Computed values

compound	space group	case	functional	result	measured
AgPbCuMn2Te4	Cmc21	-	r2SCAN meta-GGA	crystal density 6.20 g/cm³; decomposition energy (negative if stable) 88 meV/atom; cohesive energy per atom 3.11 eV per atom	-
Cd2B2O5	P-1	-	HSE06 hybrid DFT	heat of formation -1.94 eV per atom	-
cotunnite HfO2	-	compare: structure	RPBE	RPBE equilibrium volume 10.45 Å³ per atom; RPBE enthalpy of formation ΔHf at 0 K -3.102 eV per atom	HfO2 (P21/c): volume = 11.53 Å³/atom (diffraction); HfO2 (phase not stated): formation enthalpy = -271.5 kcal/mol (298 K)
cesium copper gold oxide Cs2CuAuO2	Imm2	-	HSE06+D3	cell volume per atom 24.4 Å³ per atom	-